DFT results

At the DFT (r2SCAN) level, a (201)-oriented surface of PdScHo (Pnma, #62) shows a work function of 3.00 eV.

At the r2SCAN+rVV10 level, ZnCu2I4 (Cmcm, #63) shows a density of 5.38 g/cm³ and a cohesive energy of 2.62 eV/atom.

At the DFT (r2SCAN) level, ScYTe2S2 (P1, #1) shows a volume of 26.3 Å³/atom.

According to r2SCAN+rVV10, a (010)-oriented surface of PtScLi (Cmcm, #63) has a work function of 2.89 eV.

At the BSE on r2SCAN level, (NO)(B2F7) (P1) shows a linear dichroism of the O K edge of 15.63 Mb and a depth of the O K edge's first peak under the conduction band by the Bethe-Salpeter equation of 8.4 eV.

At the DFT (r2SCAN) level, GaTlO2 (R32, #155) shows an electronic permittivity by r2SCAN of 5.29.

According to Meep, on r2SCAN+U with the gap of HSE06, Ni5O8 (C2/m, #12) has a wire-grid extinction ratio at 365 nm of 31.2 dB and a wire-grid transmittance at 365 nm of 64 %.

At the Boltzmann equation in PET-OMat, on a structure that the potential relaxed and DFT didn't level, Mg2NiO3 (P-3m1) (temperature: 300) shows a mean width of the phonons, as a share of their frequency, at 300 K by the Boltzmann equation in a learned potential of 1.16 %, a share of the lattice thermal conductivity that is tunnelling between modes at 300 K by the Boltzmann equation in a learned potential of 2.32 %, a share of the heat-carrying phonons' scattering that is by four-phonon collisions at 300 K by the Boltzmann equation in a learned potential of 7.3 % and a free path beyond which half of the heat is carried at 300 K by the Boltzmann equation in a learned potential of 21.4 nm.

At the r2SCAN's bands fitted to HSE06's (with spin-orbit coupling) level, GeSbTe (P3m1) (temperature: 300, bands: hse06, carriers: electrons, doping: 19) shows a band gap of the bands used, in HSE06 with spin-orbit coupling of 0.09 eV.

According to DFT (r2SCAN), GaP3N6 (P-1, #2) has a net magnetic moment of 0.00 μB/atom.

At the AMSET (on r2SCAN's bands) level, InSiSe3 (R-3, #148) (wavelength: 470, thickness: 400, diameter: 20, bias: 0.8, gap: HSE06, bands: semilocal) shows a mobility of electrons in the photodiode of 241.6 cm²/(V s) and a mobility of holes in the photodiode of 23.5 cm²/(V s).

According to DFT (r2SCAN), L21 VFe2Ge has a net magnetic moment of 0.00 μB/atom.

At the r2SCAN+rVV10 level, a (110)-oriented surface of Al6ZnSi2 (C2/m, #12) shows a surface energy of 0.98 J/m2.

According to DFT (r2SCAN), Ga4Zn2O7F (R3m, #160) has a bulk modulus of 168 GPa.

At the r2SCANh level, CsMgH3 (P63/mmc) shows a net magnetic moment of 0.00 μB/atom.

At the hybrid DFT (HSE06) level, SnCdHgS4 (Imma, #74) shows a calculated band gap of 0.74 eV.

At the r2SCAN+U level, the (100) surface of Lu3BiMo2O12 (P2/c) shows an ionization energy of 6.60 eV.

According to r2SCAN+rVV10, Be2CuBS4 (Pmn2_1, #31) has a density of 3.23 g/cm³, an energy above competing phases of 6 meV/atom and a cohesive energy of 4.65 eV/atom.

According to r2SCAN+rVV10, a (110)-oriented surface of pyrite-type iridium ditelluride has a work function of 4.79 eV. In experiments on IrTe2 (P-3m1), the work function is 5.3 eV (single crystal, (001) face, 298 K, photoemission secondary-electron edge).

According to r2SCAN+U, Bi4Ti3O12 (R-3) has a shear modulus of 82 GPa and a Young's modulus of 210 GPa.

According to hybrid DFT (HSE06), GaIr2Ta2As (I-42d, #122) has a calculated least direct gap of 1.43 eV, a calculated band gap with spin-orbit coupling of 1.39 eV, a density of 13.86 g/cm³ and an energy above competing phases of -10 meV/atom.

At the DFT (r2SCAN) level, tungsten digermanide (P6_222, #180) shows a shear modulus of 109 GPa and a Young's modulus of 275 GPa.

According to r2SCAN+rVV10, Ca3Li2Ge2Te4Se2 (R-3m, #166) has a lowest optical vibration at Γ of 32 cm⁻¹, a highest vibration at Γ, with the longitudinal shift of 350 cm⁻¹ and a mean frequency of the polar vibrations of 62 cm⁻¹.

At the DFT (r2SCAN) level, InMgS2 (Fd-3m, #227) shows a volume of 20.1 Å³/atom.

At the r2SCAN+rVV10 level, Mg2La3P2Se2 (R-3m, #166) shows a ratio of the second-greatest to the greatest of the three principal plasma energies of 1, a share of sunlight that a flat surface absorbs of 54 %, a transmittance of daylight through a film 200 nm thick of 3 %, a plasmonic quality −ε1/ε2 at 555 nm of 0.00, a reflectance at 555 nm of 17 % and a contrast of the reflectance between polarisations at 555 nm of 2 points.

At the DFT (r2SCAN) level, WMgCaBaN4 (I-4, #82) shows a lattice thermal conductivity in r2SCAN at 300 K in the best direction of 5.22 W/(m K).

According to Boltzmann equation in r2SCAN+U, MnCo2MgO6 (R3, #146) (temperature: 300) (remark: without scattering by spins) has a mean lattice thermal conductivity in r2SCAN+U at 300 K of 34.4 W/(m K), a lattice thermal conductivity in its worst direction at 300 K by the Boltzmann equation in r2SCAN+U of 33.76 W/(m K) and a ratio of the best direction's lattice thermal conductivity to the worst's at 300 K by the Boltzmann equation in r2SCAN+U of 1.06.

At the DFT (r2SCAN) level, α-PbO2-type germania (temperature: 300, grain: 20) shows a lattice thermal conductivity in its best direction at 300 K by the Boltzmann equation in r2SCAN of 31.23 W/(m K), a mean lattice thermal conductivity with one isotope of each element at 300 K by the Boltzmann equation in r2SCAN of 30.07 W/(m K), a share of the heat-carrying phonons' scattering that is by four-phonon collisions at 300 K by the Boltzmann equation in r2SCAN of 1.8 %, a free path beyond which half of the heat is carried at 300 K by the Boltzmann equation in r2SCAN of 77.3 nm, a lattice thermal conductivity along a at 300 K by the Boltzmann equation in r2SCAN of 30.33 W/(m K) and a lattice thermal conductivity along b at 300 K by the Boltzmann equation in r2SCAN of 25.15 W/(m K). When GeO2 (P42/mnm) is measured, the thermal conductivity is 52.9 W/(m K) (film, 1100 nm, along c, 300 K, time-domain thermoreflectance).

At the DFT (r2SCAN) level, WSnMgBaO6 (R3m, #160) shows a formation energy of -2.51 eV/atom.

At the DFT (r2SCAN) level, HgCuAgSiTe4 (I-4, #82) shows a volume of 29.7 Å³/atom.

At the r2SCAN+rVV10 level, the (010) surface of Cs2AgTaTe4 (C2) shows a surface energy of 0.16 J/m2.

At the DFT (r2SCAN) level, the (11-20) surface of SiC (R-3m) shows a surface energy of 3.15 J/m2. Experimentally, SiC (phase not stated) has a mean surface energy of 2.8 J/m² (ceramic).